With HSEsol, we obtain for the (11-20) surface plane of wurtzite CdO (7.3 Å film) a calculated band gap of 1.84 eV. In experiments on bulk CdO (Fm-3m), the band gap is 0.8 eV.
With RPBE, we obtain for Sb substituting for Ge in Ge3N4 (I-43d) (1 in 12) (remark: doubtful) a net spin moment of the cell of 0.481 μB and a largest spin moment on one atom of 0.058 μB.
With PW91, we obtain for a neutral Ga vacancy (site 2 of 3) in Ga3Al3PSb5 (P3m1) (36-atom cell, from the pure elements) (remark: doubtful: it includes the strain energy of another functional's geometry) a formation energy of 1.43 eV.
Calculations on the (11-20) surface plane of rhombohedral Si2CGe (R3m) (3.4 Å film) with r2SCAN meta-GGA yield an ionization potential of 5.01 eV.
With r2SCAN+D3(BJ), we obtain for a neutral Sb vacancy (site 2 of 3) in BiSb3Se6 (Cm) (30-atom cell) a mean outward shift of the defect site's first shell of neighbours of 0.045 Å and a largest shift of a host atom of 0.327 Å.
With r2SCAN meta-GGA, we obtain for monoclinic Mg2Zn4S3Te3 (Cm) a mean electron effective mass of 0.22 electron masses.
Calculations on a neutral missing Cd atom in rhombohedral ordered Cd0.25Zn0.75S0.25Se0.75 (R3m) (32-atom cell) with DFT-LDA (remark: doubtful: the moment doesn't fit the electron count, so bands are partly filled on this k-mesh) yield a net spin moment of the cell of 0.824 μB and a largest spin moment on one atom of 0.056 μB.
Calculations on the (111) surface plane of fluorite-type PtIn2 (14.9 Å film) with DFT (PBE) yield a mean distance to the nearest neighbour of 2.790 Å, a distance between the film's outermost nuclei of 13.06 Å and a shortest distance between two atoms of 2.774 Å.
Calculations on the (110) surface of B2 CoFe (Pm-3m) (15.8 Å film) with DFT (PBEsol) yield a work function of 5.01 eV.
Calculations on zincblende Si0.5Ge0.5 with DFT-LDA yield a lattice constant a of 5.512 Å.
With rev-vdW-DF2, we obtain for the (11-20) surface plane of trigonal GeSiCSn (P3m1) (5.6 Å film) a work function of 4.78 eV.
With BLYP, we obtain for the (11-20) surface plane of trigonal ordered Mg0.5Zn0.5O (P3m1) (4.9 Å film) an ionization potential of 5.49 eV.
With vdW-DF-C09, we obtain for rhombohedral ZnSiAsBi (R3m) (remark: doubtful: it includes the strain energy of another functional's geometry) a formation energy of 0.13 eV per atom.
Calculations on triclinic ordered Mg0.25Zn0.75SiN2 (P1) with optB88-vdW yield a hole mass (harmonic mean over directions) of 1.134 m_e.
With DFT (PBEsol), we obtain for a neutral missing Cd atom (site 1 of 2) in trigonal MgCdZnO3 (P3m1) (36-atom cell, from the pure elements) a formation energy of 5.06 eV.
With DFT (PBE), we obtain for rhombohedral Na2MgMn3O8 (R-3m) a formation energy of -1.87 eV per atom.
With AM05, we obtain for orthorhombic VSn3O8 (Immm) a formation energy of -1.80 eV per atom.
With revPBE, we obtain for cubic AlB3N4 (P-43m) an energy of mixing from BN and AlN in the F-43m structure of 300.9 meV/atom.
With DFT (PBEsol), we obtain for cubic ordered Si0.125Ge0.875 (P-43m) a calculated band gap of 0.17 eV.
Calculations on a slab model of the (110) surface of Au5Ag (about 8 Å thick ({210} on the underlying cubic axes)) with DFT-LDA yield a density of states within about 0.2 eV of the Fermi level of 0.308 states/eV per atom.
Calculations on a Cl dopant on an O site in montroydite (HgO) (1 in 16) with PBE+D3(BJ) yield a calculated widest gap near the Fermi level of 0.938 eV and a calculated gap between filled and empty levels of 0.000 eV. Measurements on undoped HgO (Pnma) find a band gap of 2.21 eV (300 K).
With HSE06@PBE, we obtain for the (11-20) surface plane of trigonal In2GaP3 (P3m1) (6.1 Å film) a calculated band gap of 1.17 eV.
Calculations on P substituting for As (site 2 of 2) in NaLiFe2As2 (P4mm) (1 in 8) with DFT (PBEsol) yield a substitution energy of -0.71 eV.
With r2SCAN meta-GGA, we obtain for LaCuPt4 (Cmmm) a formation energy of -0.79 eV per atom.